Formula  Space group  Functional  Mean atomic volume [Å³ per atom]  observed
ThFe$_{2}$Al  Pmma  r2SCAN  18.2  -
TiTcGa  P$\bar{3}$m1  r2SCAN  14.8  -
Na5YO4  Immm  r2SCAN  14.2  -
CaAgPO$_{4}$  Cmcm  r2SCAN  12.8  -
Tl$_{3}$AsSe$_{4}$  Pnma  r2SCAN+rVV10  29.7  -
Ba$_{8}$Sr$_{7}$WO$_{4}$(O$_{2}$)$_{14}$  P1  r2SCAN  16.2  -
CdGeO$_{3}$ ilmenite  -  optB86b-vdW  11.5  CdGeO3 (C2/c): volume = 12.98 Å³/atom (diffraction)
In5Sn6  C2/m  r2SCAN+rVV10  27.3  -
NaYNiWO$_{6}$  P2$_{1}$  r2SCAN  11.3  volume = 11.32 Å³/atom (300 K, diffraction)
ordered Ge$_{0.5}$Si$_{0.5}$O$_{2}$  P3$_{1}$21  HSE06  13.5  -
arsenopyrite-type IrN$_{2}$  -  r2SCAN+rVV10  9.1  -
scheelite-type EuMoO$_{4}$  -  r2SCAN  13.9  -
YMg$_{16}$Al$_{12}$  I$\bar{4}$3m  r2SCAN  19.8  -
Ti$_{2}$WPd  Fm$\bar{3}$m  r2SCAN  15.5  -
PtAs  P$\bar{3}$m1  PBEsol  19.1  -
BaSn(AsO$_{4}$)$_{2}$  C2/m  HSE06  15.4  -